Simulation summary

CaMg3 (space group Fm-3m, No. 225), constrained to the Mg3La lattice; HSE06; density of states within about 0.2 eV of the Fermi level 0.471 states/eV per atom; mean Fermi velocity 8.174 10⁵ m/s
HgPb3S2Se2 (space group Pmm2, No. 25); vdW-DF2; volume 30.2 Å³ per atom
AlIn2P3 (space group Cmc2_1, No. 36); HSE06; calculated band gap 2.26 eV
Sr8Pt2PdAu (space group P-1); MACE-MPA-0 (machine-learned potential); volume 40.8 Å³ per atom
Ca2Se4Si (space group Ama2, No. 40); r2SCAN; energy of formation -1.52 eV per atom
Mo4Nb3Ta (space group Pmmm, No. 47), -0.8% uniaxial strain parallel to [010]; HSE06; density of states within about 0.2 eV of the Fermi level 0.519 states/eV per atom; energy relative to the unstrained cell 0.284 meV/atom; uniaxial stress, positive in tension -0.916 GPa
Ba2GeHg (space group Fm-3m, No. 225); PBEsol; bulk modulus 33 GPa
Cu3Ir4Pb2 (space group P-3m1); MS-PBEl; density of states within about 0.2 eV of the Fermi level 0.544 states/eV per atom
Zn2SnSiP4 (space group I-4); MACE-MPA-0 (machine-learned potential); energy of formation -0.26 eV per atom
B2BaCaO6Sr (space group Cm, No. 8); PBEsol; transverse speed of sound in a polycrystal 2.962 km/s; elastic Debye temperature 419.9 K
B2Cr3V (space group Fmm2, No. 42); LDA; density of states within about 0.2 eV of the Fermi level 0.819 states/eV per atom
LaNbS4 (space group C2/c, No. 15); PBEsol; mean electron mass 0.38 electron masses
Sc3AlO6 (space group P-3m1); mTASK; calculated smallest direct gap 5.064 eV
F5N2Sb (space group Immm, No. 71); r2SCAN; calculated band gap 5.01 eV
AsO8V2Y (space group I-4m2, No. 119); HSE06 (remark: without LO-TO splitting); top optical phonon 954 cm⁻¹
Br3Cs2IPb (space group I4mm, No. 107); r2SCAN; volume 46.9 Å³ per atom
Al6As5P (space group C222, No. 21), ε_biax = +1.5% in the (001) plane; PBEsol (remark: without LO-TO splitting); top optical phonon 409 cm⁻¹
Mg2PdPtSi4Sr2 (space group C222, No. 21); PBEsol; longitudinal speed of sound in a polycrystal 5.349 km/s; transverse speed of sound in a polycrystal 3.118 km/s; elastic Debye temperature 385.2 K
AuAgIn3Sn (space group Pmm2), at 1.5 GPa; r2SCAN+SOC; volume 23.6 Å³ per atom
AlSiO3 (space group P-31m); r2SCAN; volume 11.3 Å³ per atom
wurtzite BeTe, ε_biax = +0.75% in the (11-20) plane; r2SCAN; lattice constant a 4.008 Å; lattice constant c 6.640 Å; density 4.938 g/cm³; mean distance to the nearest neighbour 2.454 Å; shortest distance from Te to its first shell of neighbours 2.454 Å; longest distance from Te to its first shell of neighbours 2.476 Å [expt.: unstrained BeTe (F-43m): density 5.09 g/cm³]
AlCs2F5 (space group P4/mmm, No. 123); HSE06; calculated smallest direct gap 7.811 eV
Ag3AuSeTe (space group R3, No. 146), ε_biax = +1.6% in the (0001) plane; HSE06 (remark: without LO-TO splitting); top optical phonon 205 cm⁻¹
titanite-type CaGe2O5 (space group C2/c), -3% uniaxial strain along [010]; r2SCAN+D3(BJ) (remark: without LO-TO splitting); top optical phonon 898 cm⁻¹
Al2As2GaP (space group I-4m2, No. 119); PBEsol; energy of formation -0.44 eV per atom
La2PdRh3Ti4 (space group Amm2, No. 38); TPSS; density of states within about 0.4 eV of the Fermi level 0.902 states/eV per atom
α-C3Mg2, ε_biax = -3.6% in the (001) plane; r2SCAN; calculated smallest direct gap 3.261 eV
γ-P3N5 (space group Imm2), at 16 GPa; r2SCAN; volume 8.4 Å³ per atom [expt.: P3N5 (Imm2) at ambient pressure: volume 9.25 Å³/atom (diffraction)]
BeKLiTe2 (space group P3m1, No. 156); LDA+U; elastic constant C13 16.52 GPa; elastic constant C33 57.96 GPa; elastic constant C44 19.02 GPa; Poisson's ratio (Hill average) 0.267; longitudinal speed of sound in a polycrystal 3.668 km/s; transverse speed of sound in a polycrystal 2.069 km/s
CdGa4Sb4S (space group R3m); PBEsol; bulk modulus 52 GPa
CuGeLu (space group P6_3mc, No. 186); r2SCAN+SOC; volume 17.6 Å³ per atom
AuHS (space group Aem2, No. 39); r2SCAN+D3(BJ); volume 17.9 Å³ per atom